Simulation summary

| Formula | Symmetry | Case | Theory | Remark | Result | lab value |
|---|---|---|---|---|---|---|
| rhombohedral ordered In₀.₅Al₀.₅P₀.₅Sb₀.₅ | R3m, No. 160 | +1% uniaxial strain along [11-20] | DFT (PBE) | - | theoretical E_gap 0.00 eV | - |
| trigonal LuF₃ (lutetium fluoride) | P-3m1, No. 164 | +2.4% biaxial strain in the (0001) plane | DFT (PBE) | - | harmonic average of the effective mass of holes over crystal directions 2.485 m_e; strain energy per atom 8.799 meV/atom; half-trace of the in-plane stress tensor (compression negative) 4.690 GPa | - |
| WRe3O12 | Pmm2 | - | DFT-LDA | doubtful: it includes the strain energy of another functional's geometry | heat of formation -1.87 eV atom⁻¹ | - |
| tetragonal PtPd intermetallic | I4₁/amd, No. 141 | +3.6% shear strain between [001] and [110] | DFT (PBE) | - | DOS within ~0.2 eV of EF 1.967 states/eV per atom; ⟨vF⟩ 2.643 10⁵ m/s; strain energy per atom 4.249 meV/atom; σ_shear 2.627 GPa | - |
| Pb2SSe | P4/nmm | started as Pmn21 | WC | doubtful: it includes the strain energy of another functional's geometry | heat of formation -0.53 eV atom⁻¹ | - |
| cubic cesium silver indium chloride | - | - | HSE06@PBE | - | theoretical min. direct gap 2.255 eV | - |
| HfTiMo2Si4 | Pm | - | r2SCAN meta-GGA | - | cell parameter a 4.924 Å; lattice constant b 3.896 Å; c-axis length 6.210 Å; ρ 7.397 g/cc; mean nearest-neighbour distance 2.507 Å; angle between the a and c axes of the conventional cell 90.73 degrees | - |
| TaNbN2 | P-6m2 | +1% uniaxial strain along [0001] | DFT (PBE) | - | average volume per atom 11.0 Å3/atom | - |
| SiO2 | Fd-3m | +1% biaxial strain in the (111) plane | DFT (PBEsol) | without LO-TO splitting | highest-frequency Γ mode without LO–TO splitting 1167 cm-1 | unstrained SiO2 (rutile (stishovite), P42/mnm): highest zone-centre phonon 967 cm⁻¹ (Raman scattering) |
| monoclinic CO₆Si₂ | C2, No. 5 | - | DFT (PBEsol) | - | cell parameter a 7.562 Å; lattice constant b 4.835 Å; c-axis length 5.084 Å; ρ 2.933 g/cc; mean nearest-neighbour distance 1.487 Å; angle between the a and c axes of the conventional cell 91.16 degrees | - |
| wurtzite indium phosphide | P6₃mc, No. 186 | +1.5% uniaxial strain along [0001] | DFT (PBE) | - | theoretical E_gap 0.39 eV | InP (P63mc): band gap 1.42 eV (nanostructure, 300 K, photoluminescence) |
| cubic Cs₂I₆LiSb | Fm-3m, No. 225 | -1.5% biaxial strain in the (001) plane | SevenNet-0 (machine-learned potential) | without LO-TO splitting | highest-frequency Γ mode without LO–TO splitting 177 cm-1 | - |